crystal	space group	case	functional	remark	result	experiment
orthorhombic MgZn2S3 (magnesium zinc sulfide)	C222	-	r²SCAN	doubtful: it includes the strain energy of another functional's geometry	E − E(I-4m2 ordering) 0.878 meV atom⁻¹	-
orthorhombic Cr2Zr2CN3	Imm2	-	GGA-PBEsol	-	heat of formation -0.9 eV atom⁻¹	-
Fe13Ga3	Amm2	at 10 GPa	PBEsol+SOC	-	density of states within about 0.4 eV of the Fermi energy 0.879 states/eV per atom; largest single-site spin moment (m_max) 2.375 Bohr magnetons; maximum magnitude of the site-projected orbital moment 0.067 Bohr magnetons	-
rhombohedral intermetallic V4Cr	R-3m	-2% [0001] uniaxial strain	MACE-MPA-0 (machine-learned potential)	-	strain-induced change in total energy 1.939 meV atom⁻¹; longitudinal stress in uniaxial tension (+) or compression (−) -2.433 GPa	-
orthorhombic ZnSiO3	Ibam	+1% [001] uniaxial strain	DD-r²SCANH	-	calculated lowest direct bandgap 7.913 eV	-
rhombohedral K4CdAs2 (potassium cadmium arsenide)	R-3m	-	r²SCAN	doubtful	hole effective mass (harmonic mean over directions) 2.033 m₀	-
tetragonal BiCa4S2Cl	I4/mmm	-	TPSSh	-	calculated lowest direct bandgap 1.811 eV	-
hexagonal SrTa4O11 (strontium tantalum oxide)	P6322	[1-100] axis strained by +2%, remaining dimensions unchanged	r²SCAN	-	strain-induced change in total energy 2.740 meV atom⁻¹; longitudinal stress in uniaxial tension (+) or compression (−) 3.620 GPa	-
monoclinic La8Sb2Te4SeS	C2/m	-	r²SCAN+SOC	doubtful: it includes the strain energy of another functional's geometry	heat of formation -1.9 eV atom⁻¹	-
UIr3	Pm-3m	-	PET-OMat-S (machine-learned potential)	-	mean atomic volume 17 Å³ per atom	volume 16.28 Å³/atom (diffraction)
monoclinic CaTiCl5 (calcium titanium chloride)	C2/c	-	r²SCAN	-	largest single-site spin moment (m_max) 0.867 Bohr magnetons	-
cubic MgAuSb (magnesium gold antimonide)	F-43m	-	r²SCAN	without LO-TO splitting	highest-frequency Γ mode without LO–TO splitting 194 cm⁻¹	-
tetragonal intermetallic Hf4ZrAg5	P4/mmm	-	vdW-DF3-opt1	-	heat of formation 0.0 eV atom⁻¹	-
tetragonal Ta2RuSi2 (tantalum ruthenium silicide)	P4/mbm	-	r²SCAN	-	incompressibility 234 GPa	-
monoclinic Ni2PdPtSiGe3	Pm	[001] axis strained by -2.4%, remaining dimensions unchanged	r²SCAN	-	average nearest-neighbor distance 2.354 Å; distance from germanium to the closest atom in its first coordination shell 2.310 Å; longest Ge bond length in the first coordination shell 2.759 Å	-
Sb7PS12	Pm	-	HSE06+D3	-	mean atomic volume 24 Å³ per atom	-
tetragonal CaNiCl4 (calcium nickel chloride)	I4/mcm	-	MACE-MPA-0 (machine-learned potential)	-	mean atomic volume 23 Å³ per atom	-
orthorhombic In4P2BiSb	Pmm2	-1.5% [100] uniaxial strain	PBEsol+D3(BJ)	-	strain-induced change in total energy 1.409 meV atom⁻¹; longitudinal stress in uniaxial tension (+) or compression (−) -1.002 GPa	-
orthorhombic intermetallic MnFeCo3Ni3	Cmmm	-	vdW-DF2	-	heat of formation 0.0 eV atom⁻¹	-
orthorhombic Nb2SbO7F	Cmmm	+3% biaxial strain parallel to (001)	r²SCAN	-	hole effective mass (harmonic mean over directions) 2.434 m₀; strain-induced change in total energy 33.98 meV atom⁻¹; ⟨σ∥⟩ (tension positive) 14.31 GPa	-
Li5HF4	R-3m	+3% biaxial strain in the (0001) plane	GGA-PBEsol	-	calculated lowest direct bandgap 5.523 eV	-
HgBr2	Cmc21	-	r²SCAN+D3(BJ)	without LO-TO splitting	highest-frequency Γ mode without LO–TO splitting 235 cm⁻¹	-
orthorhombic intermetallic TiAg5	Cmmm	-	GGA-PBEsol	-	longitudinal wave speed cL in a polycrystal 4.167 km s⁻¹; vt (polycrystal) 1.947 km s⁻¹; ΘD (elastic) 255.6 K	-
Ruddlesden-Popper Pb3Ba4O10	-	-	vdW-DF-cx	-	density of states within about 0.4 eV of the Fermi energy 0.555 states/eV per atom	-
layered NbLiO2	-	-3.6% [11-20] uniaxial strain	r²SCAN	-	calculated band gap 1.6 eV	-
orthorhombic Cu2Rb2STe	Amm2	-	SCAN	-	mean atomic volume 34 Å³ per atom	-
rhombohedral ScIn2Se4 (scandium indium selenide)	R-3m	-	r²SCAN+D3(BJ)	-	density of states within about 0.2 eV of the Fermi energy 0.505 states/eV per atom	-
monoclinic Na2PdO3 (sodium palladium oxide)	C2/m	-	QSGW	-	calculated band gap 3.6 eV	-
NaLiZnO2	P3m1	-2.4% uniaxial strain along [0001]	HSE06	-	calculated band gap 3.4 eV	-
hexagonal intermetallic MoAl3	P63/mmc	-	MACE-MPA-0 (machine-learned potential)	-	incompressibility 171 GPa	-
tetragonal intermetallic MnPt2Cd	P4/mmm	-	r²SCAN	-	density of states within about 0.4 eV of the Fermi energy 0.360 states/eV per atom; largest single-site spin moment (m_max) 4.148 Bohr magnetons	-
triclinic Zn5HgTe6 (zinc mercury telluride)	P1	-	GGA-PBEsol	-	median optical excitation energy 2.988 eV	-